Compound, Space group, System, experiment, Method, Remark, Result
Sc6In2O (scandium indium oxide), Fm-3m, "neutral vacant O site, pure-element reservoirs, 36-atom supercell", -, HSE06, doubtful: it includes the strain energy of another functional's geometry, defect formation energy 6.1 eV
Tl2Po, P3, -, -, HSE06, doubtful: it includes the strain energy of another functional's geometry, energy of formation -0.3 eV per atom
intermetallic Fe2PtPdNi2, P4/mmm, "(1 1 0)-oriented surface, t_film = 3.7 Å", -, HSE06, doubtful, spin polarisation near the Fermi level -26.61 %
InGaNAs, P3m1, "(11-20) surface, 5.6 Å film", -, PBEsol, -, surface energy 0.7 J/m²
Hf3RhS6 (hafnium rhodium sulfide), R-3, "(11-20)-oriented surface, t_film = 12.1 Å", -, r2SCAN, -, computed band gap 0.0 eV
Rb4Hg2O (rubidium mercury oxide), C2/m, "(0 1 0)-oriented surface, t_film = 8.5 Å", -, PBEsol, "doubtful: the cells may differ in a second way, such as a distortion that only some of them made, so their differences needn't come from the stated change", electron affinity 1.8 eV
Heusler MnCo2Ge, -, -, a = 5.743 Å (L2_1 full Heusler), PBEsol, -, lattice constant a 5.653 Å; density 9.024 g/cm³; mean distance to the nearest neighbour 2.448 Å; mean distance from Ge to its 8 nearest neighbours 2.448 Å
intermetallic CaAu2GaAl, P4/nmm, "neutral vacant Au site (4-fold site), supercell of 30 atoms", -, AM05, -, density of states within about 0.4 eV of the Fermi level 0.438 states/eV per atom